Formula & Space group & Case & Method & Remark & Result & experiment \\
\hline
ordered Cd0.25Zn0.75Se & I-42m, tetragonal & - & r2SCAN+rVV10 & - & magnetic moment per atom 0.00 μ_B/atom & - \\
B20 CoSi & - & - & r2SCAN+rVV10 & - & bulk modulus K 251 GPa & bulk modulus 207 GPa \\
Pt6Si5 & P2_1/m, monoclinic & - & r²SCAN & - & width of the energy window where the principal components of Re ε differ in sign 0.00 eV; CIELAB chroma C*_ab 0.0; CIELAB L* 76; CIELAB red–green component 0.00; CIELAB yellow-blue coordinate b* 0.0; smallest principal plasma frequency ħω_p 1.73 eV & - \\
Mg30ZnNiO32 & P4/mmm, tetragonal & - & r2SCAN+U & - & bulk modulus K 169 GPa & - \\
Y6FeSb2 & P-62m, hexagonal & - & r2SCAN+rVV10 & - & calculated band gap 0.00 eV & - \\
TlCu2TaS4 & Ama2 & - & r2SCAN+rVV10 & - & ρ 5.89 g/cm3; ΔE vs. competing phases 0 meV atom⁻¹; atomisation energy per atom 4.65 eV per atom & - \\
Y5Zn2Sb & I4/mcm, tetragonal & - & r²SCAN & - & second-largest principal plasma energy ħω_p as a fraction of the largest 0.91; total solar absorptance of a smooth, flat surface 46 %; visible light transmittance of a film 200 nm thick 0.00 %; localized surface plasmon resonance quality factor −ε_1/ε_2 at 555 nm 0.31; R(555 nm) 47 %; ΔR between polarizations at 555 nm 23 points & - \\
K4MgI6 & Im-3m, cubic & - & r2SCAN+rVV10 & - & mean atomic volume 44.0 A^3/atom & - \\
ordered Sn0.875Ge0.125O2 & Immm, orthorhombic & - & AMSET without the carriers' screening of phonons (r2SCAN's bands fitted to HSE06's, with spin-orbit coupling) & - & ratio of POP to total scattering rate for electrons in the pristine crystal at T = 900 K 98 %; ratio of the maximum n-type power factor along the best axis to the worst-axis power factor at the same carrier concentration (AMSET, 900 K) 1.2; maximum n-type power factor along the best axis at 900 K (AMSET) 3.1 μW/(cm K²); electrical conductivity σ calculated with AMSET for 10¹⁹ cm⁻³ electron doping at 900 K 35 S/cm; μ_e (n = 10¹⁹ cm⁻³, 900 K, AMSET) 22 cm2/V·s & - \\
La4BiTe7 & P-4m2, tetragonal & (111)-oriented surface & r2SCAN+rVV10 & - & workfunction 3.91 eV & - \\
HfSiTe & P4/nmm, tetragonal & - & r2SCAN+rVV10 & - & shear modulus of elasticity 43 GPa; Young's modulus of elasticity 103 GPa & - \\
Y5Cu2Te2 & Cmce, orthorhombic & - & r2SCAN+rVV10 & the magnetic order is undecided & max. atomic moment 0.10 μ_B; magnetization 0.04 T; unsigned degree of spin polarisation at E_F 22 % & - \\
Ca2Ir2Si & C2/c, monoclinic & - & r2SCAN+rVV10 & - & magnetic moment per atom 0.00 μ_B/atom & - \\
Sr4SnN4 & P-1, triclinic & - & DD-r2SCANH with spin-orbit coupling & - & calculated band gap 2.05 eV & - \\
ZnGa3ON3 & Pmn21 & - & r²SCAN & - & magnetic moment per atom 0.00 μ_B/atom & - \\
Mg5Te4S & I-4 & (312) surface & r2SCAN+rVV10 & - & surface energy 0.51 J/m2 & - \\